First-principles data

zinc-blende AlAs in F-43m, +4.5% uniaxial strain along [001]
functional: LDA
strain energy E_s: 11.42 meV per atom
uniaxial stress σ (positive in tension): 3.816 GPa

Rb2PtC2 in P-3m1, no. 164, biaxially strained by +1.5% in the (0001) plane
functional: PBEsol
cell volume per atom: 26.5 Å^3/atom
measured: unstrained Rb2PtC2 (P-3m1): volume 26.08 Å³/atom (diffraction)

B2 CuSc in Pm-3m, no. 221
functional: r2SCAN
cell volume per atom: 17.0 Å^3/atom
measured: volume 17.26 Å³/atom (diffraction)

body-centered tetragonal indium metal, biaxially strained by +1.5% in the (110) plane
functional: PBE+D4
cell volume per atom: 26.0 Å^3/atom
measured: unstrained In (I4/mmm): volume 25.49 Å³/atom (diffraction)

rutile GeO2 in P42/mnm, +3% biaxial strain in the (001) plane
functional: HSE03
calculated lowest direct band-gap energy E_dir: 3.049 eV
measured: unstrained GeO2 (rutile, P42/mnm): optical gap 5.35 eV (direct-allowed transition)

delafossite copper(I) gallium oxide, P = 15 GPa
functional: PBEsol
Voigt–Reuss–Hill shear modulus: 59.37 GPa
Hill-averaged Young's modulus: 164.0 GPa
elastic stiffness constant C11: 320.0 GPa
elastic stiffness constant C12: 131.3 GPa
elastic stiffness constant C13: 160.0 GPa

Li2CN2 in I4/mmm, +5.4% shear strain between [100] and [001]
functional: PBEsol
remark: doubtful
c-axis component of the lattice thermal conductivity tensor at room temperature: 13.57 W/mK

CsO3Br in R3m, no. 160
functional: PBEsol
Voigt–Reuss–Hill shear modulus: 10.46 GPa
Hill-averaged Young's modulus: 26.24 GPa
elastic stiffness constant C11: 38.27 GPa
elastic stiffness constant C12: 12.38 GPa
elastic stiffness constant C13: 9.68 GPa
elastic stiffness constant C33: 24.50 GPa